First-principles data

Crystal  Symmetry  Method  Formation energy [eV per atom]  experiment
cobalt monogermanide  C2/m, no. 12  r2SCAN  0.07  -
PtNi  R-3m, no. 166  r2SCAN  -0.11  PtNi (P4/mmm): formation enthalpy = -19 kJ/mol, or -0.096 eV/atom (298 K, calorimetry)